Calculated properties

formula & symmetry & case & functional & volume [Å³/atom] & measured \\
\hline
ScSH & P6̄m2 & - & DFT-PBEsol & 12.0 & - \\
LaZrSbO₆ & P312 & - & vdW-DF-C09 & 14.6 & - \\
Hf₂Ge & I4/mcm & biaxial ε∥ = -0.8%, (110) plane & r²SCAN+SOC & 18.9 & - \\
TiSeTe & P2₁/m & - & r²SCAN+D3(BJ) & 24.7 & - \\
Ta3Sn & Pm-3n & at 4 GPa & DFT-PBEsol & 17.9 & Ta3Sn (Pm-3n) at ambient pressure: volume 18.36 Å³/atom (diffraction) \\
C₇H₃F₂Sb & P2₁/m & - & r²SCAN+D3(BJ) & 13.1 & - \\
C₉H₃Cl₂NO₂S & C2/c & pressurized to 4.5 GPa & rVV10 & 10.8 & C9H3Cl2NO2S (C2/c) at ambient pressure: volume 13.11 Å³/atom (120 K, diffraction) \\
Gd₂Co₂B₃C & P1 & pressurized to 6 GPa & hybrid DFT (HSE06) & 13.1 & - \\
Sc3GaAl3P7 & R3m & - & DFT (r2SCAN) & 22.7 & - \\
InAl₂N₂As & P3m1 & - & DFT (r2SCAN) & 15.2 & - \\
ScCa₂TaO₆ & P4/mmm & - & DFT (r2SCAN) & 12.9 & - \\
CsRbNaYCl₆ & F4̄3m & - & DFT (LDA) & 27.8 & - \\
Ba₂Ca₂Sb₂Se & I4/mmm & - & WC & 36.0 & - \\
B3 beryllium telluride & - & biaxial ε∥ = +0.8%, (111) plane & CHGNet 0.3.0+D3(BJ) (machine-learned potential) & 21.8 & - \\
C₄H₈I₄Sn & P4̄2₁c & pressurized to 3 GPa & r²SCAN+D3(BJ) & 15.9 & C4H8I4Sn (P-421c) at ambient pressure: volume 19.25 Å³/atom (298 K, diffraction) \\
NbCo₃Si₄ & R3 & - & HISS & 12.0 & - \\
Ga₅As₂Sb₃ & R3m & - & vdW-DF & 29.7 & - \\
Cu2CdGeSeS3 & P1 & P1 order with 67% unlike pairs & DFT (r2SCAN) & 20.7 & - \\
Nb₁₁V & Cmmm & - & hybrid DFT (HSE06) & 17.5 & - \\
Ti₂Mo₂Ru & I4/mmm & - & DFT (r2SCAN) & 15.2 & - \\
D022 VPt₃ & - & uniaxially strained by -1% along [001] & SevenNet-0 (machine-learned potential) & 15.0 & unstrained VPt3 (I4/mmm): volume 14.58 Å³/atom (diffraction) \\
Li2HgSiS2Se2 & Ama2 & - & hybrid DFT (HSE06) & 22.7 & - \\
Nb₅W & P4/mmm & - & DFT (r2SCAN) & 17.6 & - \\
Zr₃Ni₂Cu & P4/mmm & - & EAM (force field) & 15.8 & - \\